{"compound": "Ni8IrAl8Si2", "space_group": "R3m, No. 160", "method": "DFT-r2SCAN", "heat of formation [eV atom⁻¹]": -0.64}
{"compound": "Fe4BeSbAs", "space_group": "P4/mbm, No. 127", "method": "DFT-r2SCAN", "heat of formation [eV atom⁻¹]": -0.03}
{"compound": "Mg2CdS3", "space_group": "Fdd2, No. 43", "method": "r2SCAN+U, scaled to measurement", "r²SCAN+U emission energy E_em of Mn²⁺ [eV]": 2.31}
{"compound": "CsThCuPo3", "space_group": "Pnma", "method": "r2SCAN+rVV10", "crystal density [g/cm3]": 7.89, "decomposition energy ΔE_d (compound minus competing phases) [meV/atom]": 85, "atomization energy per atom [eV atom⁻¹]": 3.93}
{"compound": "AcPd2Pb", "space_group": "Pmma, No. 51", "method": "DFT-r2SCAN", "net magnetic moment μ [μB/atom]": 0.00}
{"compound": "chalcopyrite LiGaTe2", "space_group": "I-42d", "method": "DFT-r2SCAN", "ε_∞ (r2SCAN)": 6.63}
{"compound": "TaNbO5", "space_group": "Pmc21", "system": "(012) surface", "method": "r2SCAN+rVV10", "surface energy [J m⁻²]": 1.03}
{"compound": "PbCdTeO6", "space_group": "P312, No. 149", "method": "DFT-HSE06", "calculated VBM–CBM gap [eV]": 2.18}
{"compound": "CeThO4", "space_group": "I41/amd", "method": "DFT-HSE06", "calculated lowest direct bandgap [eV]": 3.62, "crystal density [g/cm3]": 8.76, "decomposition energy ΔE_d (compound minus competing phases) [meV/atom]": 10}
{"compound": "Ba3TiSnS7", "space_group": "P6_3, No. 173", "method": "DFT-r2SCAN", "net magnetic moment μ [μB/atom]": 0.00}
{"compound": "Ta2O5", "space_group": "P6/mmm", "experimental value": "Ta2O5 (Pmmm): volume 12.73 Å³/atom (diffraction)", "method": "DFT-HSE06", "mean atomic volume [Å^3/atom]": 20.6}
{"compound": "tetragonal dimolybdenum nitride", "system": "(001) slab", "experimental value": "Mo2N (phase not stated): work function 5.33 eV", "method": "DFT-r2SCAN", "E_vac − E_F [eV]": 3.67}
{"compound": "TlLu7Ge4O20", "space_group": "P1, No. 1", "method": "DFT-HSE06", "calculated VBM–CBM gap [eV]": 3.86}
{"compound": "LiSm4Ni", "space_group": "F-43m, No. 216", "method": "DFT-r2SCAN", "bulk elastic modulus [GPa]": 41}
{"compound": "Sr2LaAlO5", "space_group": "P21/c", "method": "PBEsol, at the ground state's structure", "estimated depth of the Ce³⁺ 5d level below the conduction band edge [eV]": 0.59}
{"compound": "Lu3HfV4O12", "space_group": "P21/m", "method": "DFT-r2SCAN", "bulk elastic modulus [GPa]": 192}